First-principles data

DFT-LDA gives quartz (SiO2) in P3_221 a mean atomic volume of 11.5 Å³ per atom. Experiment gives it a volume of 12.58 Å³/atom (diffraction).
GGA-PBE gives ordered CsPbCl1.5I1.5 in P-4m2 a mean atomic volume of 45.6 Å³ per atom.
GFN1-xTB (tight binding) gives w-BN in P63mc (+1.2% uniaxial strain along [1-100]) a mean atomic volume of 6.0 Å³ per atom. Measurements on unstrained BN (F-43m) find a volume of 5.91 Å³/atom (diffraction).
Stillinger-Weber (force field) predicts that Cd2ZnSe3 in P3m1 (-1.5% biaxial strain in the (11-20) plane) has an energy difference ΔE with respect to the unstrained lattice of 4.075 meV/atom and a ⟨σ∥⟩ (tension positive) of -1.722 GPa.
AM05 gives TaInS2 in P-6m2 (+1% uniaxial strain along [1-100]) a calculated energy band gap of 0.00 eV.
GGA-PBEsol predicts that LaYAl2O6 in Imm2 has a calculated minimum direct band gap of 4.134 eV.
PET-MAD-S 1.6 (machine-learned potential) predicts that Sc3Y2N5 in I4/mmm has an elastic stiffness constant C44 of 140.7 GPa, a Poisson's ratio (Voigt–Reuss–Hill average) of 0.169, a polycrystalline longitudinal elastic wave velocity vl of 8.378 km/s, a vt (polycrystal) of 5.287 km/s and a Debye temperature derived from elastic moduli of 740.7 K.
GGA-PBEsol gives Rb4GeS4 in P-43m (-3% biaxial strain in the (001) plane) a density of 3.331 g/cc, a mean nearest-neighbor separation of 2.679 Å, a min. Ge–1NN distance of 2.238 Å, a distance from germanium to the furthest atom in its first coordination sphere of 2.238 Å and an εzz (z normal to the (001) plane) of 1.753 %.
GGA-PBEsol gives Mg2ZnO3 in P-3m1 (+1% biaxial strain in the (11-20) plane, other dimensions held) (remark: without LO-TO splitting) a highest phonon wavenumber at q = 0 (without LO–TO splitting) of 602 cm⁻¹.
LAK gives ScIrSi3 in I4mm (on the lattice of LaIrSi3) a near-Fermi-level density of states (DOS, window half-width ≈ 0.2 eV) of 0.271 states/eV per atom.
r²SCAN gives hexagonal WSi2 in P6_222 (+2.4% biaxial strain in the (0001) plane, other dimensions held) (remark: doubtful: the gap is so narrow that the bands may be crossed or inverted) a calculated minimum direct band gap of 0.504 eV.
GGA-PBEsol gives Mg4TeSe3 in P-43m a directionally averaged hole effective mass (harmonic mean) of 0.462 m_0.